First-principles data

compound & symmetry & system & method & remark & result & measured \\
\hline
AgCuNa$_2$PdPt & P$\bar{1}$ & - & DFT-r2SCAN & - & density 8.15 g/cm3; signed distance to the hull of all other phases (positive above) 21 meV atom⁻¹; cohesive energy of the solid 3.30 eV per atom; density of states at the Fermi level 0.33 per eV per atom & - \\
D022 TiAl3 & I4/mmm & - & DFT-r2SCAN & - & elongation of the crystal's equilibrium form 1.06; flatness of the equilibrium crystal shape 1; weighted surface energy γ̄ (Wulff shape) 1.71 J/m^2; formation energy of a 5 nm nanoparticle -0.214 eV per atom; Wadell sphericity of the Wulff polyhedron 0.92 & - \\
As$_2$H$_6$Si$_3$ & I2$_1$3 & - & DFT-r2SCAN & - & calculated E$_g$ 4.38 eV & - \\
Al$_6$C$_9$Zr$_5$ & R$\bar{3}$m & - & DFT-r2SCAN & - & density 4.98 g/cm3; signed distance to the hull of all other phases (positive above) 0 meV atom⁻¹; cohesive energy of the solid 6.58 eV per atom; density of states at the Fermi level 0.09 per eV per atom & - \\
AgSe$_2$Tm & P2$_1$2$_1$2$_1$ & - & DFT-r2SCAN & - & elastic shear modulus 25 GPa; elastic modulus (E) 67 GPa & - \\
CdCu$_4$Sc & F$\bar{4}$3m & - & DFT-r2SCAN & - & elastic shear modulus 60 GPa; elastic modulus (E) 156 GPa & - \\
Br$_5$Mg$_2$PZn$_2$ & P2$_1$/m & - & DFT-r2SCAN & - & net magnetization 0.00 μ_B/atom & - \\
Ge2MoN4 & P63/mmc & - & DFT-r2SCAN & - & lowest energy change on exchanging the positions of two dissimilar atoms 7.18 eV & - \\
Tl6Cd2Br3Cl7 & Cm & - & r2SCAN+rVV10 & - & net magnetization 0.00 μ_B/atom & - \\
As$_3$LiO$_8$ & C2/c & point defect $\mathrm{H_{i}}$ & the study of a defect in DD-RSH-CAM (with r2SCAN+rVV10's lattice and size correction) & - & H⁺ interstitial formation energy for E$_F$ at the top of the valence band (DD-RSH-CAM, chemical potential set by H$_2$ gas) -3.40 eV & - \\
AlAu$_2$InTh & Pnma & (001) slab & DFT-r2SCAN & - & molecular NH$_3$ adsorption energy (DFT, r2SCAN) -1.23 eV & - \\
Na2MoO4 & P-1 & (011) surface & DFT-r2SCAN & - & surface energy 0.35 J/m^2 & - \\
L12 ErPt$_3$ & - & (211) slab & DFT-r2SCAN & - & work function Φ 4.28 eV & - \\
AlAuBe$_2$Te$_4$ & I$\bar{4}$2m & - & HSE06+D3 & - & net magnetization 0.00 μ_B/atom & - \\
Au$_3$N$_6$Ti$_8$ & P6$_3$/mmc & - & DFT-r2SCAN & - & volume per atom 11.8 Å3/atom & - \\
BaMn$_2$O$_{12}$Sr$_3$Ti$_2$ & P6$_3$/mmc & - & DFT-r2SCAN & - & largest atomic magnetic moment 2.42 μ_B; net magnetization 0.00 T; E(lowest non-FM order) − E(FM) -27 meV per magnetic atom & - \\
orthorhombic Rb15LiAg8Tb8Cl48 & Fmm2 & - & DFT-HSE06 & 4f levels left out & calculated E$_g$ 5.04 eV & - \\
C$_4$CaO$_8$Sc$_2$Zr$_6$ & P$\bar{3}$m1 & - & DFT-r2SCAN & - & calculated E$_g$ 0.65 eV & - \\
GaO$_{11}$Ti$_{21}$ & R3m & - & DFT-r2SCAN & - & net magnetization 0.00 μ_B/atom & - \\
Na$_2$O$_5$Si$_2$ & I4/m & - & DFT-r2SCAN & - & volume per atom 13.9 Å3/atom & Na2O5Si2 (P21/c): volume = 13.64 Å³/atom (diffraction) \\
Ga7BN8 & Cm & Fe on Ga's site & r2SCAN, against HSE06's band edges & - & donor level below the CBM 2.78 eV; energy separation between the deepest defect level and the nearest band edge 0.77 eV; energy of the defect's acceptor level (E$_{VBM}$ = 0) 2.62 eV & - \\
InMgSbTe & Pmn2$_1$ & - & DFT-r2SCAN & - & enthalpy of formation -0.60 eV per atom & - \\
SnSi9 & P21 & (10-3) surface & DFT-r2SCAN & - & surface energy 1.20 J/m^2 & - \\
C40 NbSi2 & P6222 & slab: large & DFT-r2SCAN & −1.74 eV and −1.13 eV on other faces & DFT-r2SCAN adsorption energy of atomic fluorine -1.85 eV & - \\
O$_6$TlY$_3$ & R$\bar{3}$ & - & DFT-r2SCAN & - & enthalpy of formation -3.07 eV per atom & - \\
LiS$_2$Sb & Pnma & - & rev-vdW-DF2 & - & volume per atom 22.1 Å3/atom & - \\
GaLiSe$_2$ & Pna2$_1$ & - & DFT-r2SCAN & - & volume per atom 23.4 Å3/atom & volume = 22.98 Å³/atom (diffraction) \\
rock-salt BaSe & Fm-3m & - & DFT-HSE06 & - & volume per atom 36.5 Å3/atom & volume = 35.94 Å³/atom (diffraction) \\
BiCl$_4$Fe & Pban & - & DFT-r2SCAN & - & net magnetization 0.00 μ_B/atom & - \\
AlGe$_6$Pt$_8$Sn & Pm & - & DFT-r2SCAN & - & elastic shear modulus 62 GPa; elastic modulus (E) 164 GPa & - \\
Ag$_2$O$_4$SiZn & Pc & - & DFT-HSE06 & - & calculated E$_g$ 2.23 eV & - \\
Cs2Pt3Ge3 & Cmcm & - & DFT-r2SCAN & - & enthalpy of formation -0.42 eV per atom & - \\